formula  symmetry  system  method  remark  result  measured
CaMg₂N₂  No. 164  -  PET-OMAD-S (machine-learned potential)  -  average volume per atom 13 A^3/atom  -
fluorite-type PtGa2  Fm-3m  on the lattice of AuGa2  r²SCAN  -  resistivity ρ at 300 K 14 μΩ-cm  unstrained PtGa2 (Fm-3m): resistivity 19.05 μΩ cm (single crystal, 293 K, four-probe)
zinc-blende ZnS  -  -3% biaxial strain in the (001) plane, other dimensions held  GLLB-SC  -  computed Eg (direct) 4.060 eV  unstrained ZnS (β, F-43m): band gap 3.54 eV (300 K)
CdInGaTe₄  No. 82  -  PET-OMAD-S (machine-learned potential)  -  C44 21.51 GPa; Γ-point frequency of the computational cell's topmost phonon branch 208.4 cm-1; energy relative to the composition-weighted average of CdIn₂Te₄ and CdGa₂Te₄ in their I4̄ forms -4.028 meV/atom; VRH Poisson's ratio 0.244; vL (polycrystal) 2.894 km/s; transverse wave speed cT in a polycrystalline solid 1.683 km/s  -
KLiTe  P4/nmm  -  GGA-PBEsol  without LO-TO splitting  ω_max(Γ) 334 cm-1  -
Ba₃PbSe₄  No. 221  -  GGA-PBE  -  compression modulus 38 GPa  -
rock-salt YS  No. 225  -  GGA-PBEsol  -  compression modulus 104 GPa  bulk modulus 96.9 GPa (single crystal, sound velocity at 30 MHz)
NiSi₂  No. 225  at 5 GPa  r²SCAN  -  resistivity ρ at 300 K 11 μΩ-cm  NiSi2 (Fm-3m) at ambient pressure: resistivity 50 μΩ cm (295 K)
diamond cubic Si  -  at 3 GPa  PET-MAD-S 1.6 (machine-learned potential)  -  average lattice thermal conductivity at room temperature 167.0 W/m·K; κl,avg (300 K, no isotope scattering) 176.9 W/m·K  Si (diamond cubic, Fd-3m) at ambient pressure: thermal conductivity 150 W/(m K) (300 K)
L12 Pt₃Sn  No. 221  +2% biaxial strain in the (001) plane, other dimensions held  PET-MAD-S 1.6 (machine-learned potential)  -  strain energy 13.81 meV/atom; half-trace of the in-plane stress tensor (compression negative) 6.492 GPa  -
BeHgS₂  No. 160  -  HSE06@PBE  -  computed band gap 1.9 eV  -
NaCl-type BaTe  -  +0.75% uniaxial strain along [110]  WC  doubtful  electron band mass 0.36 mₑ  -